Calculated properties

With LDA, we obtain for Mg₆SeTe₅ (R3) a calculated electronic band gap of 2.07 eV.
Calculations on TiIr (P4/mmm) with GW (G0W0 from PBE) yield a calculated electronic band gap of 0.00 eV. Experimentally, TiIr (phase not stated) has a band gap of 0 eV (a metal, no gap).
Calculations on Tl₂NaInF₆ (I4/m) with HSE06 yield a calculated electronic band gap of 5.52 eV.
With GW (G0W0 from HSE06), we obtain for BaCa₂Zn₃O₃S₃ (R3) a calculated electronic band gap of 4.50 eV.
With evGW0@PBEsol, we obtain for Sn4AsI5 (C2/m) a calculated electronic band gap of 0.70 eV.
With HSE06+D3(BJ), we obtain for GdHBr2 (P63/mmc) a calculated electronic band gap of 4.16 eV.
With r²SCAN0, we obtain for Ca4Bi2O (I4/mmm) a calculated electronic band gap of 2.42 eV.
With HSE06, we obtain for Au₂CdGeSe₂S₂ (P1) a calculated electronic band gap of 2.37 eV.
With HSE06, we obtain for ordered Mg₀.₅Cd₀.₂₅Zn₀.₂₅O (P4mm) (ε_biax = -4.5% in the (001) plane) a calculated electronic band gap of 1.70 eV.
With r²SCAN-L, we obtain for MgSc₂HfN₄ (P2/m) (ε = +3% along [100], all other strain components zero) (remark: doubtful: the gap is so narrow that the bands may be crossed or inverted) a calculated electronic band gap of 0.03 eV.
With OFR2, we obtain for HfMgB₄ (P6/mmm) (superlattice with a 1 + 1 repeat) a calculated electronic band gap of 0.00 eV.
Calculations on LaCu₂Zn₃ (P6/mmm) with rev-vdW-DF2 yield a calculated electronic band gap of 0.00 eV.
Calculations on TiS₂ (P6₃mc) (ε_biax = +2.4% in the (0001) plane) with rev-vdW-DF2 yield a calculated electronic band gap of 0.19 eV. Measurements on unstrained TiS2 (C6 (CdI2 type), P-3m1) find an optical gap of 0.7 eV (298 K, near-stoichiometric, slightly Ti-rich).
With HSE06, we obtain for Gd₆Ga₂CO (Fm-3m) a calculated electronic band gap of 0.00 eV.
Calculations on fluorite-type PtAl₂ (Fm-3m) (ε = -3.6% along [001], all other strain components zero) with HSE06 yield a calculated electronic band gap of 0.00 eV. When unstrained PtAl2 (Fm-3m) is measured, the band gap is 0 eV (a metal, no gap).
Calculations on ordered NdNiGe₀.₅Si₀.₅ (P-6m2) with MGGAC yield a calculated electronic band gap of 0.00 eV.
With r2SCAN, we obtain for Ti₃Mo (Cmmm) a calculated electronic band gap of 0.00 eV.
With M05-2X, we obtain for MgSc₂GeO₆ (P-3m1) (ε_biax = +1.6% in the (0001) plane) a calculated electronic band gap of 3.53 eV.
Calculations on Li3Hg2In3Te8 (P-4) with HSE06 yield a calculated electronic band gap of 1.59 eV.
With LDA, we obtain for Ti2Sn3S7Se3 (P3m1) (-0.75% uniaxial strain along [11-20]) (remark: doubtful: the gap is so narrow that the bands may be crossed or inverted) a calculated electronic band gap of 0.04 eV.
Calculations on ZnInAsSe (R3m) with N12-SX yield a calculated electronic band gap of 1.05 eV.
Calculations on Na2CdGeS4 (I-42m) with DD-RSH-CAM yield a calculated electronic band gap of 4.08 eV.
Calculations on AgBiSCl2 (Cmcm) with LDA yield a calculated electronic band gap of 0.95 eV.
Calculations on MnAlF₅ (Immm) (ε_biax = +2.4% in the (100) plane) with HSE06 yield a calculated electronic band gap of 5.90 eV.
With HSE06, we obtain for YZnPO (R-3m) (+6.75% [1-100]/[11-20] shear strain) a calculated electronic band gap of 1.49 eV.
Calculations on AgCNS (Pnnm) (ε_biax = +1.5% in the (001) plane) with HSE06 yield a calculated electronic band gap of 3.38 eV. In experiments on AgCNS (C2/c), the band gap is 3.4 eV (powder, nanostructure, diffuse reflectance).
Calculations on RbAgBr₂ (R-3m) with HSE06 yield a calculated electronic band gap of 3.55 eV.
With GW (G0W0 from r²SCAN), we obtain for RbScO₂ (P6₃/mmc) (at a pressure of 1.5 GPa) a calculated electronic band gap of 5.59 eV.
With HSE12, we obtain for SrMgPtGe₂ (I-4m2) (ε_biax = +0.75% in the (001) plane) a calculated electronic band gap of 0.00 eV.
With r2SCAN, we obtain for Ta₅Fe (P4/mmm) (ε_biax = -1.2% in the (100) plane) a calculated electronic band gap of 0.00 eV.
With evGW0@r²SCAN, we obtain for ordered LiMg₀.₅Zn₀.₅H₃ (R3) a calculated electronic band gap of 4.63 eV.
Calculations on LiLu₂AuO₂Te₂ (P-4m2) with TASK yield a calculated electronic band gap of 0.89 eV.